Computed values

A sheet of AlOCl [Pmmn] (1 layer) was studied in PBE+D3(BJ), where its E_vac − E_VBM equals 7.84 eV.
Ga3AlN2P2(010) surface [Cm] (8.8 Å thin film) was studied in LDA, where its E_vac − E_VBM equals 5.52 eV.
scheelite-type NaO4I(001) surface (11.7 Å thin film) was studied in SCAN, where its E_vac − E_VBM equals 8.68 eV.
emplectite CuBiS2(100) surface (15.4 Å thin film) was studied in PBEsol, where its E_vac − E_VBM equals 4.49 eV.
Within r2SCAN+rVV10, 3R delafossite CuYO2(11-20) surface (3.5 Å thin film) is found to have an E_vac − E_VBM of 4.91 eV.
Within HSE06@PBE, SnGeS2(010) surface [Cm] (5.9 Å thin film) is found to have an E_vac − E_VBM of 4.57 eV.
Within LDA, SnSSe(110) surface [I41md] (7.9 Å thin film) is found to have an E_vac − E_VBM of 5.95 eV.
Within r2SCAN, Ba2S3(110) surface [I41md] (8.3 Å thin film) is found to have an E_vac − E_VBM of 4.59 eV.
Within PBEsol+D3(BJ), α-elemental tin(001) surface [Fd-3m] (10.0 Å thick hydrogen-passivated film) is found to have an E_vac − E_VBM of 4.87 eV.
In the lab, GaSe (phase not stated) shows an ionisation energy of 5.4 eV. A 2D form of γ-gallium monoselenide [R3m] (layer count 2) was studied in PBEsol+D3(BJ), where its E_vac − E_VBM equals 5.40 eV.
Within LDA, MgZnO2(110) surface [P4/mmm] (8.5 Å thin film) is found to have an E_vac − E_VBM of 4.63 eV.
The (11-20) surface of BaPbH6 [R-3m] (10.9 Å film) was studied in WC, where its E_vac − E_VBM equals 4.61 eV.
Within RPBE+D3, the (11-20) surface of KSr2AsI2 [P-6m2] (9.0 Å film) is found to have an E_vac − E_VBM of 3.05 eV.
Measurements on KF (Fm-3m) find an ionisation energy of 10.44 eV (photoelectric threshold). The (001) face of carobbiite (potassium fluoride) (10.8 Å thin film) was studied in PBE, where its E_vac − E_VBM equals 5.98 eV.
Within HSE06, Sn2Sb2SeTe4(010) surface [Cm] (12.2 Å thin film) is found to have an E_vac − E_VBM of 4.48 eV.
A 2D form of WMo2S6 [Cm] (1 layer thick) was studied in PBE+D3(BJ), where its E_vac − E_VBM equals 5.82 eV.
Within PBEsol, the (010) surface of InGaAlP3 [Imm2] (8.0 Å film) is found to have an E_vac − E_VBM of 5.38 eV.
Experimentally, the (110) surface of GaSb (F-43m) has an ionisation energy of 4.79 eV (single crystal, (110) face, 1x1 surface). Within r2SCAN, gallium(III) antimonide(110) surface (4.3 Å thin film) is found to have an E_vac − E_VBM of 5.00 eV.
A neutral vacancy on the selenium sublattice (next to 3 Sb) in a sheet of GeSb2Se2Te2 (28-atom supercell) was studied in LDA (remark: doubtful), where its E_vac − E_VBM equals 6.02 eV.
Within HSE06@PBE, rocksalt yttrium(III) nitride(001) surface [Fm-3m] (14.7 Å thin film) is found to have an E_vac − E_VBM of 3.96 eV.
The (110) surface of GeSe2 [I-42d] (8.5 Å film) was studied in HSE06, where its E_vac − E_VBM equals 6.81 eV.
Within r2SCAN+rVV10, PbSnSTe(11-20) surface [R3m] (4.3 Å thin film) is found to have an E_vac − E_VBM of 4.84 eV.
Experiment gives TiO2 (P42/mnm) an ionisation energy of 7.36 eV (single crystal, (001) face, photoelectron spectroscopy). columbite titanium(IV) oxide(001) surface (9.8 Å thin film) was studied in HSE06, where its E_vac − E_VBM equals 7.98 eV.
Within revPBE, a 2D form of boron nitride [Fmm2] (layer count 4) is found to have an E_vac − E_VBM of 5.61 eV.
Within PBE+D3, In3AsSb2(010) surface [Imm2] (13.8 Å thin film) is found to have an E_vac − E_VBM of 4.53 eV.
A 2D form of SbInSeTe2 [R3m] (layer count 2) was studied in PBE+D3(BJ) (remark: doubtful), where its E_vac − E_VBM equals 4.37 eV.
The (11-20) surface of BaHfS3 [P3m1] (8.9 Å film) was studied in PBE0@PBE, where its E_vac − E_VBM equals 5.24 eV.
Within PW91, CuBiTeSe(010) surface [Pmc21] (4.4 Å thin film) is found to have an E_vac − E_VBM of 4.64 eV.
Experiment gives HgSe (F-43m) an ionisation energy of 5.8 eV (photoelectric threshold). Within TPSS, the (110) surface of zinc-blende HgSe [F-43m] (6.6 Å film) is found to have an E_vac − E_VBM of 5.37 eV.
A 2D form of Mo3Se2S4 was studied in PBEsol, where its E_vac − E_VBM equals 5.79 eV.
In experiments on ZnS (phase not stated), the ionisation energy is 7.5 eV. wurtzite zinc monosulfide(10-10) surface [P63mc] (6.7 Å thin film) was studied in HSE06@PBE, where its E_vac − E_VBM equals 6.86 eV.
Within HSE06, a 2D form of PbSb2Te4 [R-3m] (1 layer thick) is found to have an E_vac − E_VBM of 5.36 eV.